First-principles data

HSE gives Cs2PbSnI6 (space group Fm-3m) a calculated energy band gap of 1.11 eV. In experiments on Cs2PbSnI6 (alloy, Pnma), the band gap is 1.35 eV (film, optical absorption onset).